Crystal & Symmetry & System & Functional & Remark & Result & experiment \\
\hline
cubic KY3F10 & - & Mg_Y center, in the growth that favours it most & r2SCAN with HSE06 band edges & - & formation energy (EF = Eg/2) -0.46 eV & - \\
Ba3(VO)2(PO4)4 & #2 & Mn_V center & r2SCAN with HSE06 band edges & further charges may be stable & number of unpaired electrons (q = 0) 2; number of unpaired electrons (q = -1) 3 & - \\
Y3Ge5 & #43 & (010) face, Ge termination above Y & r²SCAN & - & Δz of surface Ge (positive away from the slab center) -0.01 Å & - \\
Cu2AlBS4 & #82 & V_B center & HSE06 & - & (-1/-2) level relative to the valence band maximum 1.21 eV; (-1/-2) level's depth below the conduction band minimum 1.79 eV; (-2/-3) level relative to the valence band maximum 1.72 eV; (-2/-3) level's depth below the conduction band minimum 1.28 eV & - \\
Ba2Ca(HPO4)2(H2PO4)2 & #14 & (011) face, H (out of BaHO2) termination above BaO2 (out of BaHO2) and HO & r²SCAN & - & height of occupied surface states above the valence-band maximum (VBM) 0.12 eV; depth of empty surface states below the conduction band minimum 0.50 eV; isotropic surface stress f (tensile positive) 0.4 N/m & - \\
Ge3Si & #115 & neutral V_Ge center, site 1a at 0 0 0, Ge-rich & r²SCAN & - & formation energy before relaxation 3.47 eV; change in net magnetic moment 0.0 μ_B & - \\
AgVP2S6 & #13 & Ag–V exchange defect, charge: 0 & r2SCAN+rVV10 & - & formation energy of a close antisite pair 0.63 eV & - \\
wurtzite-stannite Cu2MnSiSe4 & - & (010) face, 2 Se termination above 2 Cu, from the bulk band edges & HSE06 & - & VBM depth below vacuum 5.63 eV & - \\
NaZnP & #129 & P_Zn center, in the growth that favours it most & r2SCAN with HSE06 band edges & further charges may be stable & formation energy (EF = Eg/2) 2.17 eV & - \\
YNiSb0.743Bi0.257 & #216 & statistically disordered mixed crystal & HSE06 & - & calculated fundamental gap including spin–orbit effects 0.36 eV; calculated bowing constant of the band gap 0.01 eV & - \\
CuSeO3 & #2 & (01-1) face, Se (out of SeO) termination above O, half a layer of Cu, O (out of SeO) and O & r²SCAN & - & isotropic surface stress f (tensile positive) 0.1 N/m & - \\
Zn4BeS5 & #119 & (001) face, half a layer of Be termination above S & r²SCAN & - & Δz of surface Be (positive away from the slab center) -0.97 Å & - \\
Nd3Ni2Sn7 & #65 & (010) face, NdSn termination above 2 Sn & r²SCAN & - & vacuum work function 3.75 eV & - \\
Ag3SnP7 & #11 & (100) face, Ag2Sn termination above 3 P, from the bulk band edges & HSE06 & - & VBM depth below vacuum 5.16 eV & - \\
SrCa5S6 & #12 & F_S center, site 8j at 0.24 0.33 0.75 & r2SCAN with HSE06 band edges & - & (+1/0) level relative to the valence band maximum 3.38 eV; (+1/0) level's depth below the conduction band minimum 0.05 eV & - \\
TiFeSb & #216 & (110) face, TiFeSb termination above TiFeSb & r²SCAN & - & surface formation energy 1.52 J m⁻² & - \\
YGaO3 & #15 & (001) face, O termination above O and O & r²SCAN & - & height of occupied surface states above the valence-band maximum (VBM) 0.26 eV; depth of empty surface states below the conduction band minimum 0.19 eV; isotropic surface stress f (tensile positive) 2.6 N/m & - \\
Ca2CoWO6 & #14 & (001) face, 2 O termination above CoW, from the bulk band edges & r2SCAN+U & - & VBM depth below vacuum 6.09 eV & - \\
Sr2CuGaO3S & P4/nmm & Mg on Ga's site & r2SCAN with HSE06 band edges & - & (0/-1) level relative to the valence band maximum 0.10 eV; (0/-1) level's depth below the conduction band minimum 1.96 eV & - \\
alumotantite (AlTaO4) & - & V_Ta center, in the growth that favours it most & r2SCAN with HSE06 band edges & - & formation energy at the VBM for charge state 0 8.69 eV; formation energy at the VBM for charge state -1 10.61 eV; formation energy at the VBM for charge state -2 12.54 eV; formation energy at the VBM for charge state -3 14.22 eV; formation energy at the VBM for charge state -4 16.22 eV; formation energy at the VBM for charge state -5 18.28 eV & - \\
Nb2P4O15 & P21 & - & r²SCAN & - & shortest P–O distance 1.47 Å; shortest Nb–O distance 1.69 Å & - \\
CuAl0.25Ga0.75Te2 & #122 & statistically disordered mixed crystal & HSE06 & - & calculated bandgap 1.52 eV & CuAl0.25Ga0.75Te2 (alloy, I-42d): band gap 1.34 eV (nanostructure) \\
Ba2Mg(BO3)2 & #166 & V_B center & r2SCAN with HSE06 band edges & further charges may be stable & no-phonon line energy for electron trapping by the defect in charge state -2 3.91 eV; relaxation energy E_rel (electron capture, initial charge -2) 1.00 eV; average phonon energy for electron capture in charge state -2 49 meV; Huang–Rhys factor (lower bound) for electron capture in the -2 charge state 20.2; classical barrier for nonradiative electron capture in the -2 charge state 2.13 eV; emission maximum assuming radiative electron capture by a center of charge -2 2.91 eV & - \\
Fe5Ga2B2 & #64 & (110) face, half a layer of Fe termination above Fe and B & r²SCAN & - & isotropic surface stress f (tensile positive) 3.3 N/m & - \\